Calculated properties

crystal, symmetry, case, experiment, method, remark, result
B₂NRh₂Sr, I4/mmm, "B_N[0], 30-atom host supercell, chemical potentials taken from the elemental phases", -, r2SCAN+SOC, -, E_f 3.2 eV
AlFeSi, I4mm, -, -, HSE06, -, average DOS within approximately ±0.4 eV of the Fermi level 0.116 states/eV per atom; spin polarization near the Fermi level 99.77 %; maximum spin magnetic moment on a single atom 1.467 μ_B
VSiSb, P4/nmm, "(100) surface, 3.5 Å film", -, r2SCAN+rVV10, -, maximum spin magnetic moment on a single atom 1.916 μ_B
PdPb2, -, "(100) film, about 14 Å thick", -, HSE06, doubtful, average DOS within approximately ±0.2 eV of the Fermi level 0.430 states/eV per atom
CoTi, Pnma, "(010) surface, 6.1 Å thin film", -, r²SCAN, -, average DOS within approximately ±0.2 eV of the Fermi level 1.143 states/eV per atom
B₂Cu₅Pd₅, F4̄3m, -, "a = 10.527 Å (single crystal, single-crystal X-ray diffraction)", r²SCAN, -, length of lattice vector a 10.52 Å
ZrP2O6F2, P-3m1, -, -, rVV10, -, single-crystal elastic constant C33 17.30 GPa; single-crystal elastic constant C44 26.66 GPa; isotropic Poisson ratio (VRH) 0.192
C₂UW, Pnma, -, -, r²SCAN, -, average DOS within approximately ±0.4 eV of the Fermi level 0.935 states/eV per atom
V3W, Fm-3m, "(110) surface, 8.5 Å film", -, LDA+SOC, -, average DOS within approximately ±0.2 eV of the Fermi level 1.207 states/eV per atom
rhombohedral Ni3Se2, R32, "(0001) surface, 9.5 Å film", -, HSE06, -, average DOS within approximately ±0.2 eV of the Fermi level 0.498 states/eV per atom
MgZnS2, Pna21, "neutral S vacancy (site 2 of 2), 32-atom cell, from the pure elements", -, r²SCAN, -, E_f 4.4 eV
Sr2Ag5Al3, C222, "Cd substituting for Ag (site 4 of 4), 1 in 15", -, r²SCAN, -, substitution energy 0.0 eV